DFT results

Crystal	Space group	Case	measured	Theory	Remark	Result
Na2Mn5Si4O14	P1	-	-	r²SCAN	-	largest spin moment on one atom 4.550 μB
FeCr2O4	Fd-3m	-1% biaxial strain in the (001) plane	-	GGA-PBEsol	-	largest spin moment on one atom 3.000 μB; energy relative to the unstrained cell 1.543 meV/atom; mean in-plane stress, positive in tension -2.485 GPa
perovskite EuTiO3	Pm-3m	+2.4% (110) biaxial strain	-	PW91	-	largest spin moment on one atom 6.620 μB
MnCdTe2	R3m	P = 1 GPa	-	LDA	not the ground state	largest spin moment on one atom 4.715 μB
CuMnO2	P-1	-	ordered moment 3.05 μB (triclinic, magnetically ordered, powder, for Mn, earlier neutron diffraction)	GGA-PBE	-	largest spin moment on one atom 3.550 μB
La2FeAlO6	R-3	-	-	HSEsol	doubtful: the run may have ended in a false, metastable or unconverged electronic or spin state	largest spin moment on one atom 0.958 μB
La2ScRuO6	P4/mmm	P = 6 GPa	-	r²SCAN	doubtful	largest spin moment on one atom 0.780 μB
LaV2PbO6	Cmmm	-	-	PBE+U	-	largest spin moment on one atom 1.470 μB
TaNbCo4	F-43m	-	-	GGA-PBE	doubtful	largest spin moment on one atom 0.000 μB
Mn2Co4SnSb	R-3m	-	-	LDA (VWN)	-	largest spin moment on one atom 3.074 μB
CdCoO2	R-3m	-3.6% biaxial strain in the (11-20) plane	-	HSE06	-	largest spin moment on one atom 2.579 μB
Sr4Mn6WO16	I-4m2	-	-	PBE+U	-	largest spin moment on one atom 3.910 μB
Hf2ZrCr2Si3	Cmcm	-	-	GGA-PBE	-	largest spin moment on one atom 0.000 μB
Ti5Cr2Cu21	P-3m1	-	-	GGA-PBE	-	largest spin moment on one atom 3.390 μB
CdCoF4	Cmmm	spins ferromagnetic	-	HSE03	-	largest spin moment on one atom 2.782 μB
CuCrS2	R3m	-	ordered moment 2.37 μB (for Cr, by neutron diffraction)	PW91	-	largest spin moment on one atom 2.900 μB